Computed values

* LaMnGa2 (space group P4/mmm), -2.4% (001) biaxial strain: PBEsol length of lattice vector a 3.203 Å, unit-cell edge length c 7.224 Å, mass density 7.469 g/cm^3, mean distance to the closest neighbouring atom 2.783 Å, shortest center-to-vertex distance in the Mn coordination polyhedron 2.651 Å, distance from Mn to its farthest first-shell neighbor 2.651 Å
* SnGeSe2, 2D slab: PBEsol length of lattice vector a 4.075 Å, lattice constant b 4.244 Å, mean distance to the closest neighbouring atom 2.601 Å, separation of the outermost nuclei along the surface normal 2.675 Å
* KNaNiF4 (space group I4mm): PBEsol length of lattice vector a 3.961 Å, unit-cell edge length c 12.34 Å, mass density 3.374 g/cm^3, mean distance to the closest neighbouring atom 2.105 Å
* FePt2Ni3 (space group P4/mmm), -2% biaxial strain in the (001) plane: PBEsol length of lattice vector a 2.582 Å, unit-cell edge length c 10.86 Å, mass density 14.27 g/cm^3, mean distance to the closest neighbouring atom 2.528 Å, shortest center-to-vertex distance in the Pt coordination polyhedron 2.582 Å, distance from Pt to its farthest first-shell neighbor 2.635 Å
* Na3ScAs2 (space group Cmmm), under 4 GPa pressure: PBEsol length of lattice vector a 8.233 Å, lattice constant b 10.79 Å, unit-cell edge length c 3.501 Å, mass density 2.816 g/cm^3, mean distance to the closest neighbouring atom 2.669 Å, shortest center-to-vertex distance in the Na coordination polyhedron 2.701 Å
* Sn3SiGe4 (space group P3m1), -2.4% biaxial strain in the (11-20) plane: PBEsol length of lattice vector a 4.157 Å, unit-cell edge length c 13.52 Å, mass density 5.427 g/cm^3, mean distance to the closest neighbouring atom 2.493 Å, shortest center-to-vertex distance in the Sn coordination polyhedron 2.577 Å, distance from Sn to its farthest first-shell neighbor 2.782 Å
* Al4As3Sb (space group Pmm2), -1.6% (100) biaxial strain: PBE length of lattice vector a 4.185 Å, lattice constant b 8.162 Å, unit-cell edge length c 5.749 Å, mass density 3.843 g/cm^3, mean distance to the closest neighbouring atom 2.486 Å, shortest center-to-vertex distance in the Sb coordination polyhedron 2.627 Å
* CPb3 (space group Pm): PBEsol length of lattice vector a 7.960 Å, lattice constant b 3.551 Å, unit-cell edge length c 12.09 Å, mass density 9.246 g/cm^3, mean distance to the closest neighbouring atom 2.485 Å, lattice parameter β (conventional cell) 92.65 degrees
* HfZrWC (space group P-6m2), -1% uniaxial strain along [0001]: r²SCAN length of lattice vector a 3.134 Å, unit-cell edge length c 15.31 Å, mass density 11.87 g/cm^3, mean distance to the closest neighbouring atom 2.411 Å, shortest center-to-vertex distance in the Zr coordination polyhedron 3.073 Å, distance from Zr to its farthest first-shell neighbor 3.238 Å
* PdCoGaAl (space group P4mm), under 8 GPa pressure: PBEsol length of lattice vector a 2.839 Å, unit-cell edge length c 6.096 Å, mass density 8.857 g/cm^3, mean distance to the closest neighbouring atom 2.473 Å, shortest center-to-vertex distance in the Ga coordination polyhedron 2.431 Å, distance from Ga to its farthest first-shell neighbor 2.839 Å
* BiFeO3 (space group P4mm), +1.6% biaxial strain in the (001) plane: rev-vdW-DF2 length of lattice vector a 3.774 Å, unit-cell edge length c 4.645 Å, mass density 7.851 g/cm^3, mean distance to the closest neighbouring atom 2.000 Å, shortest center-to-vertex distance in the Fe coordination polyhedron 1.848 Å, distance from Fe to its farthest first-shell neighbor 1.984 Å [measured: unstrained BiFeO3 (R3c): density 8.4 g/cm³]
* CoB (cobalt monoboride) (space group Pnma), -1.2% axial strain in the [010] direction: PBE length of lattice vector a 5.204 Å, lattice constant b 3.028 Å, unit-cell edge length c 3.934 Å, mass density 7.474 g/cm^3, mean distance to the closest neighbouring atom 1.961 Å, shortest center-to-vertex distance in the Co coordination polyhedron 2.093 Å [measured: CoB (Pnma): a = 5.247, b = 3.045, c = 3.954 Å (Guinier powder XRD, on the paper's own axes); unstrained CoB (Pnma): density 7.323 g/cm³ (X-ray)]